[r²SCAN shifted to the HSE06 gap] CeN₃PuSr in P2₁/m: refractive index extrapolated to infinite wavelength = 3.69, high-frequency dielectric constant = 13.6, index of refraction n for 589 nm light = 2.66, long-wavelength Δn = 0.979, birefringence (λ = 589 nm) = 0.534, direct absorption onset at α = 1 μm⁻¹ = 0.94 eV
[r²SCAN+rVV10 shifted to the HSE06 gap] gallium(II) sulfide (GaS) in C2/m: refractive index extrapolated to infinite wavelength = 2.50, high-frequency dielectric constant = 6.26, index of refraction n for 589 nm light = 2.65, long-wavelength Δn = 0.086, birefringence (λ = 589 nm) = 0.086, reciprocal dispersive power = 13 [lab value: GaS (P63/mmc): refractive index 2.715 (at 633 nm); GaS (beta, hexagonal layered, P63/mmc): electronic permittivity 6.54 (single crystal, in the basal plane, 300 K, refractive index dispersion from transmission and reflection)]
[r²SCAN+rVV10 shifted to the HSE06 gap] C16H13BrN2O4S in P-1: refractive index extrapolated to infinite wavelength = 1.89, high-frequency dielectric constant = 3.56, index of refraction n for 589 nm light = 2.00, long-wavelength Δn = 0.548, birefringence (λ = 589 nm) = 0.718, reciprocal dispersive power = 7.4
[r²SCAN+rVV10 shifted to the HSE06 gap] C₁₆H₁₂N₂O in P1: refractive index extrapolated to infinite wavelength = 1.77, high-frequency dielectric constant = 3.15, index of refraction n for 589 nm light = 1.83, long-wavelength Δn = 0.254, birefringence (λ = 589 nm) = 0.294, reciprocal dispersive power = 17
[r²SCAN+rVV10 shifted to the HSE06 gap] C₁₀H₁₀Br₂CdN₂ in Pnnm: refractive index extrapolated to infinite wavelength = 1.78, high-frequency dielectric constant = 3.18, index of refraction n for 589 nm light = 1.83, long-wavelength Δn = 0.241, birefringence (λ = 589 nm) = 0.267, reciprocal dispersive power = 27
[r²SCAN+rVV10 shifted to the HSE06 gap] Cd₅H₂O₆ in P-3m1: refractive index extrapolated to infinite wavelength = 2.11, high-frequency dielectric constant = 4.46, index of refraction n for 589 nm light = 2.23, long-wavelength Δn = 0.069, birefringence (λ = 589 nm) = 0.112, direct absorption onset at α = 1 μm⁻¹ = 2.44 eV
[r²SCAN+rVV10 shifted to the HSE06 gap] Br₄InPu in C2/c: refractive index extrapolated to infinite wavelength = 1.97, high-frequency dielectric constant = 3.88, index of refraction n for 589 nm light = 2.04, long-wavelength Δn = 0.045, birefringence (λ = 589 nm) = 0.054, direct absorption onset at α = 1 μm⁻¹ = 2.72 eV
[r²SCAN+rVV10 shifted to the HSE06 gap] C₁₁H₁₂Cl₂N₂OS₂ in P-1: refractive index extrapolated to infinite wavelength = 1.81, high-frequency dielectric constant = 3.28, index of refraction n for 589 nm light = 1.86, long-wavelength Δn = 0.240, birefringence (λ = 589 nm) = 0.274, reciprocal dispersive power = 22
[r²SCAN+rVV10 shifted to the HSE06 gap] C12H10I3N2Sb in P-1: refractive index extrapolated to infinite wavelength = 2.13, high-frequency dielectric constant = 4.52, index of refraction n for 589 nm light = 2.33, long-wavelength Δn = 0.205, birefringence (λ = 589 nm) = 0.245, direct absorption onset at α = 1 μm⁻¹ = 2.35 eV
[r²SCAN shifted to the HSE06 gap] Ca2PaP3 in C2/m: refractive index extrapolated to infinite wavelength = 3.24, high-frequency dielectric constant = 10.5, index of refraction n for 589 nm light = 4.45, long-wavelength Δn = 0.185, birefringence (λ = 589 nm) = 0.647, direct absorption onset at α = 1 μm⁻¹ = 1.79 eV
[r²SCAN shifted to the HSE06 gap] AuCaS₃Y in Cmcm: refractive index extrapolated to infinite wavelength = 2.60, high-frequency dielectric constant = 6.76, index of refraction n for 589 nm light = 2.81, long-wavelength Δn = 0.005, birefringence (λ = 589 nm) = 0.015, direct absorption onset at α = 1 μm⁻¹ = 2.60 eV
[r²SCAN+rVV10 shifted to the HSE06 gap] CrGaSe₃ in Cmc2₁: refractive index extrapolated to infinite wavelength = 2.97, high-frequency dielectric constant = 8.83, index of refraction n for 589 nm light = 3.64, long-wavelength Δn = 0.235, birefringence (λ = 589 nm) = 0.045, direct absorption onset at α = 1 μm⁻¹ = 1.83 eV
[r²SCAN+rVV10 shifted to the HSE06 gap] BrCl₃Th in Cmcm: refractive index extrapolated to infinite wavelength = 1.86, high-frequency dielectric constant = 3.46, index of refraction n for 589 nm light = 1.91, long-wavelength Δn = 0.147, birefringence (λ = 589 nm) = 0.170, reciprocal dispersive power = 25
[r²SCAN shifted to the HSE06 gap] GeOSe in Cc: refractive index extrapolated to infinite wavelength = 2.16, high-frequency dielectric constant = 4.68, index of refraction n for 589 nm light = 2.27, long-wavelength Δn = 0.350, birefringence (λ = 589 nm) = 0.403, reciprocal dispersive power = 14
[r²SCAN+rVV10 shifted to the HSE06 gap] TlTbTe2 in R-3m: refractive index extrapolated to infinite wavelength = 2.98, high-frequency dielectric constant = 8.89, index of refraction n for 589 nm light = 3.44, long-wavelength Δn = 0.065, birefringence (λ = 589 nm) = 0.062, direct absorption onset at α = 1 μm⁻¹ = 2.41 eV
[r²SCAN shifted to the HSE06 gap with spin–orbit coupling] B₂Br₈NaTl in R-3: refractive index extrapolated to infinite wavelength = 1.92, high-frequency dielectric constant = 3.67, index of refraction n for 589 nm light = 1.96, long-wavelength Δn = 0.014, birefringence (λ = 589 nm) = 0.017, reciprocal dispersive power = 29
[r²SCAN shifted to the HSE06 gap] F₆RhSn in P-1: refractive index extrapolated to infinite wavelength = 1.61, high-frequency dielectric constant = 2.58, index of refraction n for 589 nm light = 1.64, long-wavelength Δn = 0.054, birefringence (λ = 589 nm) = 0.079, reciprocal dispersive power = 17
[r²SCAN+rVV10 shifted to the HSE06 gap] C₂₃H₂₇N₃O₃S in P1: refractive index extrapolated to infinite wavelength = 2.02, high-frequency dielectric constant = 4.09, long-wavelength Δn = 0.893, birefringence (λ = 589 nm) = 3.823, direct absorption onset at α = 1 μm⁻¹ = 2.06 eV, calculated absorption edge offset above Eg = 0.01 eV
[r²SCAN shifted to the HSE06 gap] Al₂AmLaO₆ in Imm2: refractive index extrapolated to infinite wavelength = 2.06, high-frequency dielectric constant = 4.24, index of refraction n for 589 nm light = 2.14, long-wavelength Δn = 0.090, birefringence (λ = 589 nm) = 0.148, reciprocal dispersive power = 12
[r²SCAN shifted to the HSE06 gap] O₂RbSc in R-3m: refractive index extrapolated to infinite wavelength = 1.89, high-frequency dielectric constant = 3.56, index of refraction n for 589 nm light = 1.92, long-wavelength Δn = 0.077, birefringence (λ = 589 nm) = 0.082, reciprocal dispersive power = 40
[r²SCAN+rVV10 shifted to the HSE06 gap] ZrVAt6 in P-31m: refractive index extrapolated to infinite wavelength = 2.54, high-frequency dielectric constant = 6.43, index of refraction n for 589 nm light = 3.71, long-wavelength Δn = 0.328, birefringence (λ = 589 nm) = 2.429, direct absorption onset at α = 1 μm⁻¹ = 2.06 eV
[r²SCAN+rVV10 shifted to the HSE06 gap] S₃Sn₄Te in Pmn2₁: refractive index extrapolated to infinite wavelength = 4.37, high-frequency dielectric constant = 19.1, index of refraction n for 589 nm light = 4.21, long-wavelength Δn = 0.268, birefringence (λ = 589 nm) = 1.796, direct absorption onset at α = 1 μm⁻¹ = 0.82 eV
[r²SCAN shifted to the HSE06 gap] CdGeO₆Te in P-31c: refractive index extrapolated to infinite wavelength = 1.90, high-frequency dielectric constant = 3.61, index of refraction n for 589 nm light = 1.93, long-wavelength Δn = 0.058, birefringence (λ = 589 nm) = 0.059, reciprocal dispersive power = 39
[r²SCAN+rVV10 shifted to the HSE06 gap] CsNaTlSb in R3m: refractive index extrapolated to infinite wavelength = 3.16, high-frequency dielectric constant = 9.99, index of refraction n for 589 nm light = 4.15, long-wavelength Δn = 0.450, birefringence (λ = 589 nm) = 1.463, direct absorption onset at α = 1 μm⁻¹ = 1.37 eV
[r²SCAN+U shifted to the HSE06 gap] CeCl₆K₂Na in P2₁/c: refractive index extrapolated to infinite wavelength = 1.56, high-frequency dielectric constant = 2.44, index of refraction n for 589 nm light = 1.57, long-wavelength Δn = 0.004, birefringence (λ = 589 nm) = 0.004, reciprocal dispersive power = 62
[r²SCAN+U shifted to the HSE06 gap] CoNiO₆Y₂ in R-3: refractive index extrapolated to infinite wavelength = 2.72, high-frequency dielectric constant = 7.39, index of refraction n for 589 nm light = 3.88, long-wavelength Δn = 0.052, birefringence (λ = 589 nm) = 0.051, direct absorption onset at α = 1 μm⁻¹ = 2.08 eV
[r²SCAN+U shifted to the HSE06 gap] AsCo₂NiO₆ in R3: refractive index extrapolated to infinite wavelength = 2.17, high-frequency dielectric constant = 4.73, index of refraction n for 589 nm light = 2.25, long-wavelength Δn = 0.058, birefringence (λ = 589 nm) = 0.067, reciprocal dispersive power = 21
[r²SCAN shifted to the HSE06 gap] F₂HMgRb in P4/mmm: refractive index extrapolated to infinite wavelength = 1.55, high-frequency dielectric constant = 2.39, index of refraction n for 589 nm light = 1.56, long-wavelength Δn = 0.023, birefringence (λ = 589 nm) = 0.026, reciprocal dispersive power = 59
[r²SCAN+rVV10 shifted to the HSE06 gap] LaNaS₄U in Imma: refractive index extrapolated to infinite wavelength = 2.21, high-frequency dielectric constant = 4.89, index of refraction n for 589 nm light = 2.51, long-wavelength Δn = 0.306, birefringence (λ = 589 nm) = 0.668, direct absorption onset at α = 1 μm⁻¹ = 2.36 eV
[r²SCAN+rVV10 shifted to the HSE06 gap] K₄NpS₈Y₃ in R-3m: refractive index extrapolated to infinite wavelength = 2.19, high-frequency dielectric constant = 4.80, index of refraction n for 589 nm light = 2.43, long-wavelength Δn = 0.191, birefringence (λ = 589 nm) = 0.426, direct absorption onset at α = 1 μm⁻¹ = 1.91 eV
[r²SCAN+U shifted to the HSE06 gap] AlCrFeO₄ in C2/c: refractive index extrapolated to infinite wavelength = 1.99, high-frequency dielectric constant = 3.97, index of refraction n for 589 nm light = 2.05, long-wavelength Δn = 0.057, birefringence (λ = 589 nm) = 0.072, reciprocal dispersive power = 20
[r²SCAN+rVV10 shifted to the HSE06 gap] IrBrCl6 in C2/c: refractive index extrapolated to infinite wavelength = 3.19, high-frequency dielectric constant = 10.2, index of refraction n for 589 nm light = 2.07, long-wavelength Δn = 0.579, birefringence (λ = 589 nm) = 0.498, direct absorption onset at α = 1 μm⁻¹ = 0.95 eV